With DFT-PBEsol, we obtain for RuNiSi4 (space group P4/mmm, no. 123) an elastic stiffness constant C33 of 228.6 GPa, an elastic stiffness constant C44 of 72.96 GPa, a direction-averaged Drude plasma frequency of 5.095 eV, a bare in-plane plasma frequency ω_p,ab of 5.416 eV, an unscreened plasma frequency along c of 4.383 eV and a ρ_0λ averaged over transport directions of 13.09 10⁻¹⁶ Ω m².
With DFT-PBEsol, we obtain for CaMg2N2 (calcium magnesium nitride) (space group P-3m1, no. 164) (biaxially strained by -0.8% in the (0001) plane) an elastic stiffness constant C33 of 175.6 GPa, an elastic stiffness constant C44 of 93.66 GPa, a strain energy per atom of 1.368 meV atom⁻¹, a mean in-plane stress (negative in compression) of -2.074 GPa, a Poisson's ratio (Voigt–Reuss–Hill average) of 0.215 and a longitudinal wave speed c_L in a polycrystal of 8.494 km/s.
With DFT-PBEsol, we obtain for ordered Al0.5Ga0.5P (space group P-4m2, no. 115) an elastic stiffness constant C33 of 131.1 GPa, an elastic stiffness constant C44 of 62.84 GPa, a Poisson's ratio (Voigt–Reuss–Hill average) of 0.259, a Vickers hardness predicted by an empirical model of 7.427 GPa, a longitudinal wave speed c_L in a polycrystal of 6.830 km/s and a transverse sound velocity v_t of the polycrystalline aggregate of 3.894 km/s.
With DFT-PBEsol, we obtain for ordered ZnS0.5Se0.5 (space group P3m1, no. 156) (biaxially strained by +0.8% in the (0001) plane) an elastic stiffness constant C33 of 132.2 GPa, an elastic stiffness constant C44 of 25.71 GPa, a strain energy per atom of 0.735 meV atom⁻¹, a mean in-plane stress (negative in compression) of 1.095 GPa, a Poisson's ratio (Voigt–Reuss–Hill average) of 0.306 and a longitudinal wave speed c_L in a polycrystal of 4.767 km/s.
Calculations on CoRhAl3 (space group P3m1, no. 156) with DFT-PBEsol yield an elastic stiffness constant C33 of 305.3 GPa, an elastic stiffness constant C44 of 67.33 GPa, a direction-averaged Drude plasma frequency of 5.148 eV, a bare in-plane plasma frequency ω_p,ab of 5.357 eV, an unscreened plasma frequency along c of 4.700 eV and a ρ_0λ averaged over transport directions of 8.776 10⁻¹⁶ Ω m².
Calculations on Sc2InN3 (space group P-3m1, no. 164) with DFT-PBEsol yield an elastic stiffness constant C33 of 384.5 GPa, an elastic stiffness constant C44 of 102.2 GPa, a Poisson's ratio (Voigt–Reuss–Hill average) of 0.244, a longitudinal wave speed c_L in a polycrystal of 7.916 km/s, a transverse sound velocity v_t of the polycrystalline aggregate of 4.609 km/s and a θ_D from elastic constants of 672.1 K.
Calculations on chalcopyrite silver gallium telluride with DFT-PBEsol yield an elastic stiffness constant C33 of 61.98 GPa, an elastic stiffness constant C44 of 24.37 GPa, a Poisson's ratio (Voigt–Reuss–Hill average) of 0.336, a longitudinal wave speed c_L in a polycrystal of 3.489 km/s, a transverse sound velocity v_t of the polycrystalline aggregate of 1.734 km/s and a θ_D from elastic constants of 186.8 K. In experiments on it, the longitudinal speed of sound is 2.99 km/s and the Debye temperature is 212 K (chalcopyrite).
Calculations on wurtzite cadmium sulphide (space group P6_3mc, no. 186) with DFT-PBEsol yield an elastic stiffness constant C33 of 95.86 GPa, an elastic stiffness constant C44 of 14.99 GPa, a Poisson's ratio (Voigt–Reuss–Hill average) of 0.372, a longitudinal wave speed c_L in a polycrystal of 4.188 km/s, a transverse sound velocity v_t of the polycrystalline aggregate of 1.893 km/s and a θ_D from elastic constants of 217.8 K. In the lab, CdS (P63mc) shows a C33 of 93.8 GPa, a C44 of 14.9 GPa (hexagonal, single crystal, 298 K), a Poisson's ratio of 0.364 (isotropic average of measured elastic constants), a longitudinal speed of sound of 4500 m/s (hexagonal, point group 6mm, single crystal, extensional mode), a transverse speed of sound of 1.79 km/s and a Debye temperature of 215 K (from elastic constants, low-temperature limit, T = 0).
With DFT-PBEsol, we obtain for Pb2ZnTe3 (space group P-3m1, no. 164) an elastic stiffness constant C33 of 74.01 GPa, an elastic stiffness constant C44 of 20.89 GPa, a Poisson's ratio (Voigt–Reuss–Hill average) of 0.360, a longitudinal wave speed c_L in a polycrystal of 2.937 km/s, a transverse sound velocity v_t of the polycrystalline aggregate of 1.373 km/s and a θ_D from elastic constants of 148.8 K.
Calculations on HgAlGaS4 (space group I-4) with DFT (LDA) yield an elastic stiffness constant C33 of 64.36 GPa, an elastic stiffness constant C44 of 35.52 GPa, a maximum zone-centre phonon frequency ω_max of the modelled cell of 447.6 cm-1, an energy of mixing ΔE_mix (reference states: HgGa2S4 and HgAl2S4, both in space group I-4) of 0.499 meV atom⁻¹, a Poisson's ratio (Voigt–Reuss–Hill average) of 0.274 and a longitudinal wave speed c_L in a polycrystal of 4.061 km/s.
With DFT-PBEsol, we obtain for AlBAs2 (space group R3m, no. 160) an elastic stiffness constant C33 of 227.8 GPa, an elastic stiffness constant C44 of 51.42 GPa, a Poisson's ratio (Voigt–Reuss–Hill average) of 0.229, a Vickers hardness predicted by an empirical model of 9.040 GPa, a longitudinal wave speed c_L in a polycrystal of 6.303 km/s and a transverse sound velocity v_t of the polycrystalline aggregate of 3.737 km/s.
With DFT-PBEsol, we obtain for ordered Sc0.5In0.5N (space group P-4m2, no. 115) (biaxially strained by +2% in the (001) plane) an elastic stiffness constant C33 of 138.5 GPa, an elastic stiffness constant C44 of 63.36 GPa, a strain energy per atom of 4.171 meV atom⁻¹, a mean in-plane stress (negative in compression) of 2.260 GPa, a Poisson's ratio (Voigt–Reuss–Hill average) of 0.352 and a longitudinal wave speed c_L in a polycrystal of 6.045 km/s.
Calculations on Sc2Fe (space group I4/mcm, no. 140) with DFT-PBEsol yield an elastic stiffness constant C33 of 155.7 GPa, an elastic stiffness constant C44 of 8.56 GPa, a Poisson's ratio (Voigt–Reuss–Hill average) of 0.391, a longitudinal wave speed c_L in a polycrystal of 5.207 km/s, a transverse sound velocity v_t of the polycrystalline aggregate of 2.202 km/s and a θ_D from elastic constants of 283.9 K.
Calculations on NaNbS2 (space group P6_3/mmc, no. 194) with DFT-PBEsol yield an elastic stiffness constant C33 of 143.8 GPa, an elastic stiffness constant C44 of 43.90 GPa, a Poisson's ratio (Voigt–Reuss–Hill average) of 0.237, a longitudinal wave speed c_L in a polycrystal of 5.993 km/s, a transverse sound velocity v_t of the polycrystalline aggregate of 3.517 km/s and a θ_D from elastic constants of 447.4 K.
With DFT-PBEsol, we obtain for GaAlN2 (space group R-3m) (-0.8% uniaxial strain along [0001]) an elastic stiffness constant C33 of 598.6 GPa, an elastic stiffness constant C44 of 156.0 GPa, a strain energy per atom of 1.049 meV atom⁻¹, a σ_uniaxial (tensile > 0) of -4.609 GPa, a Poisson's ratio (Voigt–Reuss–Hill average) of 0.209 and a longitudinal wave speed c_L in a polycrystal of 9.221 km/s.
With DFT-r2SCAN, we obtain for Ti2HfCN2 (space group I4/mmm, no. 139) an elastic stiffness constant C33 of 616.1 GPa, an elastic stiffness constant C44 of 188.6 GPa, a direction-averaged Drude plasma frequency of 6.231 eV, a bare in-plane plasma frequency ω_p,ab of 6.044 eV, an unscreened plasma frequency along c of 6.590 eV and a ρ_0λ averaged over transport directions of 8.517 10⁻¹⁶ Ω m².
With DFT-PBEsol, we obtain for In2AlSb3 (space group I-4m2, no. 119) an elastic stiffness constant C33 of 65.98 GPa, an elastic stiffness constant C44 of 29.97 GPa, a Poisson's ratio (Voigt–Reuss–Hill average) of 0.285, a Vickers hardness predicted by an empirical model of 3.508 GPa, a longitudinal wave speed c_L in a polycrystal of 3.833 km/s and a transverse sound velocity v_t of the polycrystalline aggregate of 2.103 km/s.
With DFT-PBEsol, we obtain for In2AlP3 (space group P3m1) an elastic stiffness constant C33 of 138.0 GPa, an elastic stiffness constant C44 of 31.40 GPa, a Poisson's ratio (Voigt–Reuss–Hill average) of 0.288, a Vickers hardness predicted by an empirical model of 5.408 GPa, a longitudinal wave speed c_L in a polycrystal of 5.422 km/s and a transverse sound velocity v_t of the polycrystalline aggregate of 2.960 km/s.
Calculations on ordered Sc0.5Al0.5N (space group P3m1, no. 156) with DFT-PBEsol yield an elastic stiffness constant C33 of 177.6 GPa, an elastic stiffness constant C44 of 72.32 GPa, a Poisson's ratio (Voigt–Reuss–Hill average) of 0.330, a longitudinal wave speed c_L in a polycrystal of 8.540 km/s, a transverse sound velocity v_t of the polycrystalline aggregate of 4.299 km/s and a θ_D from elastic constants of 622.3 K.
With DFT-PBEsol, we obtain for akimotoite (magnesium metasilicate) (at 3 gigapascals) an elastic stiffness constant C33 of 370.4 GPa, an elastic stiffness constant C44 of 109.7 GPa, a Poisson's ratio (Voigt–Reuss–Hill average) of 0.248, a longitudinal wave speed c_L in a polycrystal of 10.10 km/s, a transverse sound velocity v_t of the polycrystalline aggregate of 5.848 km/s and a θ_D from elastic constants of 939.3 K. When MgSiO3 (akimotoite, R-3) at ambient pressure is measured, the Poisson's ratio is 0.24 and the transverse speed of sound is 5.89 km/s. When MgSiO3 (ilmenite, R-3) at ambient pressure is measured, the C33 is 382 GPa (single crystal), the C44 is 106 GPa (single crystal), the longitudinal speed of sound is 10.1 km/s (298 K, isotropic average from elastic moduli) and the Debye temperature is 943 K (298 K, from elastic constants, from room-temperature elastic moduli).
Calculations on Sc2AlN3 (space group P3m1) with DFT-PBEsol yield an elastic stiffness constant C33 of 303.4 GPa, an elastic stiffness constant C44 of 33.29 GPa, a Poisson's ratio (Voigt–Reuss–Hill average) of 0.352, a longitudinal wave speed c_L in a polycrystal of 8.202 km/s, a transverse sound velocity v_t of the polycrystalline aggregate of 3.914 km/s and a θ_D from elastic constants of 558.2 K.
Calculations on LaHg (space group R-3m, no. 166) with DFT-PBEsol yield an elastic stiffness constant C33 of 97.78 GPa, an elastic stiffness constant C44 of 13.99 GPa, a maximum zone-centre phonon frequency ω_max of the modelled cell of 97.23 cm-1, a Poisson's ratio (Voigt–Reuss–Hill average) of 0.373, a longitudinal wave speed c_L in a polycrystal of 2.838 km/s and a transverse sound velocity v_t of the polycrystalline aggregate of 1.276 km/s.
With DFT-PBEsol, we obtain for YTiGa (space group P4/nmm) an elastic stiffness constant C33 of 116.7 GPa, an elastic stiffness constant C44 of 41.11 GPa, a direction-averaged Drude plasma frequency of 2.631 eV, a bare in-plane plasma frequency ω_p,ab of 2.820 eV, an unscreened plasma frequency along c of 2.206 eV and a ρ_0λ averaged over transport directions of 16.65 10⁻¹⁶ Ω m².
With DFT-PBEsol, we obtain for 2H-silicon carbide (space group P6_3mc, no. 186) an elastic stiffness constant C33 of 546.7 GPa, an elastic stiffness constant C44 of 150.5 GPa, a Poisson's ratio (Voigt–Reuss–Hill average) of 0.173, a Vickers hardness predicted by an empirical model of 27.98 GPa, a longitudinal wave speed c_L in a polycrystal of 12.07 km/s and a transverse sound velocity v_t of the polycrystalline aggregate of 7.587 km/s. Measurements on SiC (phase not stated) find a Knoop hardness of 2480 kgf/mm² (nominal value), a longitudinal speed of sound of 12000 m/s (ceramic, sintered, typical value) and a transverse speed of sound of 7.27 km/s (approximate). Measurements on SiC (α, P63mc) find a Poisson's ratio of 0.142 (ceramic, 298 K, sintered).
Calculations on NaInO2 (space group R-3m) with DFT (LDA) yield an elastic stiffness constant C33 of 155.1 GPa, an elastic stiffness constant C44 of 49.61 GPa, a Poisson's ratio (Voigt–Reuss–Hill average) of 0.256, a longitudinal wave speed c_L in a polycrystal of 5.753 km/s, a transverse sound velocity v_t of the polycrystalline aggregate of 3.297 km/s and a θ_D from elastic constants of 476.9 K.
With DFT-PBEsol, we obtain for BeZnS2 (space group P3m1) (+3% biaxial strain in the (0001) plane) an elastic stiffness constant C33 of 171.9 GPa, an elastic stiffness constant C44 of 37.80 GPa, a strain energy per atom of 14.96 meV atom⁻¹, a mean in-plane stress (negative in compression) of 4.754 GPa, a Poisson's ratio (Voigt–Reuss–Hill average) of 0.257 and a longitudinal wave speed c_L in a polycrystal of 6.212 km/s.
Calculations on MgCaO2 (space group R-3m) with DFT-PBEsol yield an elastic stiffness constant C33 of 273.3 GPa, an elastic stiffness constant C44 of 89.13 GPa, a Poisson's ratio (Voigt–Reuss–Hill average) of 0.231, a longitudinal wave speed c_L in a polycrystal of 8.400 km/s, a transverse sound velocity v_t of the polycrystalline aggregate of 4.970 km/s and a θ_D from elastic constants of 727.8 K.
With DFT-PBEsol, we obtain for CaCo2Ge2 (space group I4/mmm, no. 139) an elastic stiffness constant C33 of 163.2 GPa, an elastic stiffness constant C44 of 70.64 GPa, a Poisson's ratio (Voigt–Reuss–Hill average) of 0.244, a longitudinal wave speed c_L in a polycrystal of 5.550 km/s, a transverse sound velocity v_t of the polycrystalline aggregate of 3.230 km/s and a θ_D from elastic constants of 426.4 K.
With DFT-PBEsol, we obtain for CdCS3 (space group R-3c, no. 167) an elastic stiffness constant C33 of 53.96 GPa, an elastic stiffness constant C44 of 15.58 GPa, a Poisson's ratio (Voigt–Reuss–Hill average) of 0.346, a longitudinal wave speed c_L in a polycrystal of 4.610 km/s, a transverse sound velocity v_t of the polycrystalline aggregate of 2.239 km/s and a θ_D from elastic constants of 277.9 K.
Calculations on InGaAlN3 (space group P3m1, no. 156) (biaxially strained by -1.6% in the (0001) plane) with DFT-PBEsol yield an elastic stiffness constant C33 of 388.9 GPa, an elastic stiffness constant C44 of 63.19 GPa, a strain energy per atom of 7.853 meV atom⁻¹, a mean in-plane stress (negative in compression) of -6.143 GPa, a Poisson's ratio (Voigt–Reuss–Hill average) of 0.307 and a longitudinal wave speed c_L in a polycrystal of 7.125 km/s.
With DFT-PBEsol, we obtain for rutile stannic oxide (space group P4_2/mnm, no. 136) (biaxially strained by -3% in the (001) plane) an elastic stiffness constant C33 of 409.7 GPa, an elastic stiffness constant C44 of 101.8 GPa, a strain energy per atom of 21.67 meV atom⁻¹, a mean in-plane stress (negative in compression) of -9.448 GPa and a Poisson's ratio (Voigt–Reuss–Hill average) of 0.331. Measurements on unstrained SnO2 (P42/mnm) find a C33 of 449 GPa (single crystal, ultrasonic pulse superposition), a C44 of 103.7 GPa (single crystal) and a Poisson's ratio of 0.291 (polycrystal, 293 K).
Calculations on NaInSe2 (space group R-3m, no. 166) (at 4 gigapascals) with DFT-PBEsol yield an elastic stiffness constant C33 of 80.16 GPa, an elastic stiffness constant C44 of 34.67 GPa, a Poisson's ratio (Voigt–Reuss–Hill average) of 0.274, a longitudinal wave speed c_L in a polycrystal of 4.296 km/s, a transverse sound velocity v_t of the polycrystalline aggregate of 2.399 km/s and a θ_D from elastic constants of 283.9 K.